According to DFT-PBEsol, Al8Mn4Ca [I4/mmm, #139] (remark: not the ground state; doubtful) has a length of lattice vector a of 8.733 Å and a c-axis lattice parameter of 4.903 Å.
According to DFT-PBEsol, Heusler SnCo2Mn has a length of lattice vector a of 5.901 Å, a ρ of 9.425 g cm⁻³, an average nearest-neighbour interatomic distance of 2.555 Å and a Sn–neighbour distance averaged over the 8 closest atoms of 2.555 Å. When it is measured, a = 5.991 Å (D0_3).
At the DFT-r2SCAN level, As incorporated on the Ge sublattice (As_Ge) in Ru7Sc4Ge6 [Im-3m, #229] (substitution level 1/12) shows a length of lattice vector a of 8.109 Å, an average distance from the dopant site to its 5 nearest neighbors of 2.520 Å and a volume change per atom of -0.024 %.
At the DFT-r2SCAN level, Pb incorporated on the La sublattice (Pb_La) (site 2 of 2) in triclinic W2La2O9 (substitution level 1/4) shows a length of lattice vector a of 7.006 Å, a cell length b of 7.306 Å, a c-axis lattice parameter of 7.322 Å, an average distance from the dopant site to its 9 nearest neighbors of 2.564 Å and a volume change per atom of -0.421 %.
According to DFT-HSE06, P substituting for N in Ge2N2O [Cmc21] (12.5% P) has a length of lattice vector a of 9.408 Å, a cell length b of 5.846 Å, a c-axis lattice parameter of 5.236 Å, an average distance from the dopant site to its 3 nearest neighbors of 2.242 Å and a volume change per atom of 3.510 %.
According to DFT-r2SCAN, Cu4NiCa [P-6m2, #187] has a length of lattice vector a of 4.998 Å and a c-axis lattice parameter of 3.977 Å.
At the DFT-r2SCAN level, MnNb3S6 [P6_322, #182] shows a length of lattice vector a of 5.823 Å and a c-axis lattice parameter of 12.56 Å. When MnNb3S6 (P6322) is measured, a = 5.782, c = 12.629 Å (ordered 2s-NbS2 superstructure, X-ray powder diffraction).
At the DFT-r2SCAN level, Al incorporated on the Be sublattice (Al_Be) in Zn3BeTe4 [P3m1, #156] (substitution level 1/4) shows a length of lattice vector a of 4.287 Å, a c-axis lattice parameter of 13.93 Å, an average distance from the dopant site to its 4 nearest neighbors of 2.726 Å and a volume change per atom of 2.079 %.
At the DFT-PBEsol level, SrSiV2O8 [P-3, #147] shows a length of lattice vector a of 5.293 Å, a c-axis lattice parameter of 6.557 Å, a ρ of 3.608 g cm⁻³, an average nearest-neighbour interatomic distance of 1.775 Å and a minimum interatomic distance of 1.643 Å.
According to DFT-r2SCAN, Cu substituting for Nb in NbO [Pm-3m] (1 in 12) has a length of lattice vector a of 4.206 Å, an average distance from the dopant site to its 4 nearest neighbors of 2.139 Å and a volume change per atom of -0.832 %.
At the DFT-HSE06 level, Hg3AsS4Cl [P6_3mc, #186] shows a length of lattice vector a of 7.491 Å and a c-axis lattice parameter of 9.808 Å. When it is measured, a = 7.451, c = 9.003 Å (hexagonal).
At the DFT-r2SCAN level, O incorporated on the P sublattice (O_P) in Pd2BaP4 [I4/mmm, #139] (substitution level 1/16) shows a length of lattice vector a of 6.797 Å, a c-axis lattice parameter of 6.053 Å, an average distance from the dopant site to its 4 nearest neighbors of 2.346 Å and a volume change per atom of 0.127 %.
According to DFT-r2SCAN, MgCdSe2 [P3m1] has a length of lattice vector a of 4.282 Å and a c-axis lattice parameter of 20.85 Å.
At the DFT-r2SCAN level, Ir substituting for Si in FeSi [Pm-3m] (1 in 16) shows a length of lattice vector a of 2.745 Å, an average distance from the dopant site to its 8 nearest neighbors of 2.456 Å and a volume change per atom of 1.937 %.
According to DFT-PBEsol, trimanganese carbide (Mn3C) [Pnma, #62] has a length of lattice vector a of 4.882 Å, a cell length b of 6.596 Å, a c-axis lattice parameter of 4.394 Å, a ρ of 8.300 g cm⁻³, an average nearest-neighbour interatomic distance of 1.950 Å and a Mn–neighbour distance averaged over the 2 closest atoms of 1.964 Å. Experimentally, it has a = 5.08, b = 6.772, c = 4.53 Å (experimental cell quoted in Table S5, on the paper's own axes) and a density of 7.53 g/cm³ (X-ray).
At the DFT-PBEsol level, AlCoMoTi [F-43m, #216] shows a length of lattice vector a of 6.069 Å.
According to r²SCAN+rVV10, As substituting for S (site 1 of 2) in SnC2N2S2 [P-1] (1 in 8) has a length of lattice vector a of 4.772 Å, a cell length b of 5.728 Å, a c-axis lattice parameter of 10.31 Å, a mean dopant–nearest-neighbour distance of 1.851 Å and a volume change per atom of 0.759 %.
At the DFT-r2SCAN level, LaCu4Al8 [C2/m] shows a length of lattice vector a of 10.25 Å, a cell length b of 8.841 Å and a c-axis lattice parameter of 5.131 Å.
According to DFT-r2SCAN, Al substituting for Sn (next to 6 In and 6 Sn) in In7Sn5 [Pmm2] (10% Al) has a length of lattice vector a of 3.466 Å, a cell length b of 10.59 Å, a c-axis lattice parameter of 8.620 Å, an average distance from the dopant site to its 12 nearest neighbors of 3.267 Å and a volume change per atom of -1.696 %.
According to r²SCAN+D3(BJ), ordered WSe0.5Te1.5 [Pm, #6] has a length of lattice vector a of 6.254 Å, a cell length b of 3.430 Å, a c-axis lattice parameter of 7.070 Å, a ρ of 9.083 g cm⁻³, an average nearest-neighbour interatomic distance of 2.650 Å and a β (conventional cell) of 90.92 °.
According to DFT-r2SCAN, LaSrAsS [R3m, #160] has a length of lattice vector a of 4.355 Å and a c-axis lattice parameter of 21.22 Å.
According to DFT-r2SCAN, Al2WNb3C2 [P3m1, #156] has a length of lattice vector a of 3.083 Å and a c-axis lattice parameter of 13.79 Å.
According to DFT-r2SCAN, chalcopyrite CuBS2 has a length of lattice vector a of 4.988 Å, a c-axis lattice parameter of 9.034 Å, a ρ of 4.092 g cm⁻³, an average nearest-neighbour interatomic distance of 2.026 Å and a Cu–neighbour distance averaged over the 4 closest atoms of 2.262 Å. Experimentally, CuBS2 (I-42d) has a = 5.044, c = 8.947 Å (powder X-ray diffraction).
According to rVV10, ordered In0.25Ga0.75Se [Pmm2, #25] has a length of lattice vector a of 3.909 Å, a cell length b of 16.31 Å and a c-axis lattice parameter of 6.789 Å.
According to DFT-r2SCAN, Zn incorporated on the Cu sublattice (Zn_Cu) in Al10Cu2Pt3 [I4/mmm, #139] (substitution level 1/4) has a length of lattice vector a of 4.128 Å, a c-axis lattice parameter of 29.52 Å, an average distance from the dopant site to its 8 nearest neighbors of 2.572 Å and a volume change per atom of 0.841 %.
According to DFT-r2SCAN, Pb incorporated on the Ga sublattice (Pb_Ga) in GaCd2AgTe4 [I-42m, #121] (substitution level 1/4) has a length of lattice vector a of 6.496 Å, a c-axis lattice parameter of 12.81 Å, an average distance from the dopant site to its 4 nearest neighbors of 2.988 Å and a volume change per atom of 2.507 %.
According to DFT-r2SCAN, K substituting for Ba in BaW2O6 [C2/m] (1 in 4) has a length of lattice vector a of 5.097 Å, a cell length b of 8.928 Å, a c-axis lattice parameter of 5.987 Å, an average distance from the dopant site to its 6 nearest neighbors of 2.674 Å and a volume change per atom of -0.340 %.
According to DFT-r2SCAN, Li incorporated on the Zn sublattice (Li_Zn) (next to 6 La and 3 Mg) in ZnLaMg [P31m, #157] (substitution level 1/9) has a length of lattice vector a of 7.467 Å, a c-axis lattice parameter of 4.742 Å, an average distance from the dopant site to its 9 nearest neighbors of 3.207 Å and a volume change per atom of 0.788 %.
According to DFT-r2SCAN, Bi substituting for Cu in L12 PdCu3 [Pm-3m] (1 in 24) has a length of lattice vector a of 3.715 Å, an average distance from the dopant site to its 12 nearest neighbors of 2.741 Å and a volume change per atom of 3.558 %.
According to DFT-r2SCAN, Sb incorporated on the As sublattice (Sb_As) (next to 2 Ga and 2 In) in AlGaIn2As4 [P-4m2, #115] (substitution level 1/16) has a length of lattice vector a of 4.179 Å, a c-axis lattice parameter of 11.85 Å, an average distance from the dopant site to its 4 nearest neighbors of 2.686 Å and a volume change per atom of 1.449 %.
At the DFT-r2SCAN level, tritin tetroxide (Sn3O4) [Pbam, #55] shows a length of lattice vector a of 7.691 Å, a cell length b of 9.304 Å and a c-axis lattice parameter of 3.235 Å.
According to DFT-r2SCAN, Au incorporated on the Hg sublattice (Au_Hg) in ZnHgMgS3 [C2, #5] (substitution level 1/5) has a length of lattice vector a of 5.520 Å, a cell length b of 17.14 Å, a c-axis lattice parameter of 3.965 Å, an average distance from the dopant site to its 4 nearest neighbors of 2.470 Å and a volume change per atom of -1.100 %.